Calculations on triclinic Cu3As2O8 (P-1) with r2SCAN+U yield a calculated Kane energy of the transition across the least direct gap of 0.00 eV, a calculated height of the onset of absorption above the band gap of 0.23 eV, a birefringence at 589 nm of 0.333 and a refractive index at 589 nm of 2.21. When Cu3As2O8 (lammerite, P21/c) is measured, the refractive index is 1.9 (at 589 nm).
Calculations on V4O7 (P-1) with PBEsol+U yield a static dielectric constant of 29.
Calculations on cubic AlTi3C4 (Pm-3m) with r2SCAN with the coupling to phonons yield a Sommerfeld coefficient γ in r2SCAN, with any correction for spin-orbit coupling of 9.00 mJ/(mol K²).
Calculations on orthorhombic InCdPSe (Pmn21) with r2SCAN+rVV10 yield a formation energy of -0.5 eV/atom.
Calculations on orthorhombic GaGd3O6 (Cmc21) with r2SCAN meta-GGA (remark: without scattering by spins) yield a lattice thermal conductivity along a at 300 K by the Boltzmann equation in r2SCAN of 4.83 W/(m K), a lattice thermal conductivity along b at 300 K by the Boltzmann equation in r2SCAN of 4.05 W/(m K), a lattice thermal conductivity along c at 300 K by the Boltzmann equation in r2SCAN of 6.14 W/(m K), a mean lattice thermal conductivity with one isotope of each element at 300 K by the Boltzmann equation in r2SCAN of 5.03 W/(m K) and a lattice thermal conductivity in its best direction at 300 K by the Boltzmann equation in r2SCAN of 6.14 W/(m K). When it is measured, the thermal conductivity is 3.2 W/(m K) (polycrystal, 98% dense, 295 K, laser flash).
With HSE06 hybrid DFT, we obtain for triclinic Al3Ba3N5 (P-1) a calculated least direct gap of 2.93 eV and a calculated band gap with spin-orbit coupling of 2.79 eV.
With Boltzmann equation in r2SCAN+rVV10, with S's mass set to 127.6, we obtain for orthorhombic MnBa2S3 (Pnma) (temperature: 300, mass of: S, mass: 127.6) a mean width of the phonons, as a share of their frequency, at 300 K by the Boltzmann equation in r2SCAN, with one element's mass changed of 1.07 %, a share of the lattice thermal conductivity that is tunnelling between modes at 300 K by the Boltzmann equation in r2SCAN, with one element's mass changed of 6.77 %, a share of the heat-carrying phonons' scattering that is by four-phonon collisions at 300 K by the Boltzmann equation in r2SCAN, with one element's mass changed of 7.7 % and a free path beyond which half of the heat is carried at 300 K by the Boltzmann equation in r2SCAN, with one element's mass changed of 19.4 nm.
With r2SCAN meta-GGA, we obtain for Sc5SiS4 (I4/m) a shear modulus of 63 GPa and a Young's modulus of 156 GPa.
Calculations on monoclinic FePS (P21/c) with r2SCAN meta-GGA yield a lattice thermal conductivity along a at 300 K by the Boltzmann equation in r2SCAN of 61.86 W/(m K), a lattice thermal conductivity along b at 300 K by the Boltzmann equation in r2SCAN of 64.25 W/(m K), a lattice thermal conductivity along c at 300 K by the Boltzmann equation in r2SCAN of 65.76 W/(m K), a free path beyond which half of the heat is carried at 300 K by the Boltzmann equation in r2SCAN of 76.7 nm, a mean lattice thermal conductivity with one isotope of each element at 300 K by the Boltzmann equation in r2SCAN of 67.57 W/(m K) and a share of the heat-carrying phonons' scattering that is by four-phonon collisions at 300 K by the Boltzmann equation in r2SCAN of 4.7 %.
Calculations on Sc4TiS8 (R-3m) with r2SCAN, Reuss's bound at 300 K yield a Reuss bulk modulus at 300 K by r2SCAN of 56.7 GPa.
With r2SCAN+rVV10, we obtain for LiNbO3-type SnMgO3 a bulk modulus of 179 GPa.
With vdW-DF-cx, we obtain for rhombohedral GeSbTe3 (R-3) a volume of 32 Å³/atom.
With r2SCAN+U, we obtain for monoclinic V4CoNiO12 (C2) a bulk modulus of 67 GPa.
With r2SCAN meta-GGA, we obtain for triclinic Sn2Fe13 (P-1) a shear modulus of 69 GPa and a Young's modulus of 179 GPa.
With r2SCAN meta-GGA, we obtain for cubic Ta4Ba3O12 (Im-3m) a lowest plasma frequency of any direction of 3.67 eV, a highest plasma frequency of any direction of 3.67 eV, a root-mean-square Fermi velocity of 6.18 10⁵ m/s, a resistivity times mean free path of 22.8 10⁻¹⁶ Ω m², a resistivity times mean free path, along the best axis of 22.8 10⁻¹⁶ Ω m² and a resistivity times mean free path, along the worst axis of 22.8 10⁻¹⁶ Ω m².
Calculations on SrLaTa2O3N3 (P1) with r2SCAN meta-GGA yield a lattice thermal conductivity along a at 300 K by the Boltzmann equation in r2SCAN of 2.90 W/(m K), a lattice thermal conductivity along b at 300 K by the Boltzmann equation in r2SCAN of 2.80 W/(m K), a lattice thermal conductivity along c at 300 K by the Boltzmann equation in r2SCAN of 2.42 W/(m K), a free path beyond which half of the heat is carried at 300 K by the Boltzmann equation in r2SCAN of 4.1 nm, a mean lattice thermal conductivity with one isotope of each element at 300 K by the Boltzmann equation in r2SCAN of 2.71 W/(m K) and a share of the heat-carrying phonons' scattering that is by four-phonon collisions at 300 K by the Boltzmann equation in r2SCAN of 13.2 %.
With r2SCAN+rVV10, we obtain for skutterudite Ge3Ir2S3(10-11) surface an ionization potential of 4.9 eV.
Calculations on orthorhombic AgCu4Sr(010) surface (Cmmm) with r2SCAN meta-GGA yield a surface energy of 0.9 J/m2.
With derived from AMSET without the carriers' screening of phonons (r2SCAN's bands fitted to HSE06's, with spin-orbit coupling), and from the phonons' Boltzmann equation (r2SCAN), we obtain for hexagonal ZnMg2LaP3 (P63/mmc) a peak figure of merit with holes at 600 K for the lattice scaled from 300 K of 0.1133.
With Boltzmann transport at a constant relaxation time (r2SCAN's bands fitted to HSE06's, with spin-orbit coupling), we obtain for rhombohedral Bi2Te2Se (R-3m) (temperature: 600, bands: hse06, doping: 19) a Seebeck coefficient with 10¹⁹ electrons per cm³ at 600 K from the bands alone of -307 μV/K, a conductivity mass with 10¹⁹ electrons per cm³ at 600 K of 0.22 mₑ, a complexity factor with 10¹⁹ electrons per cm³ at 600 K of 5.7, a peak power factor with electrons at 600 K for 10 fs of 29.1 μW/(cm K²), a peak power factor with electrons at 600 K for 10 fs along the best axis of 38.4 μW/(cm K²) and a ratio of the best axis's peak power factor with electrons at 600 K to the worst axis's at that doping of 3.8.
Calculations on orthorhombic InY3S6(110) surface (Cmc21) with r2SCAN meta-GGA yield a surface energy of 0.6 J/m2.
Calculations on rhombohedral CrScSr3O6 (R-3c) with r2SCAN+U yield a formation energy of -3.2 eV/atom.
Calculations on Al2SiS (I-42d) with r2SCAN meta-GGA yield a formation energy of -0.4 eV/atom.
With r2SCAN+rVV10, we obtain for tetragonal Ag2Pd5Ce(114) surface (I4/mmm) a surface energy of 1.5 J/m2.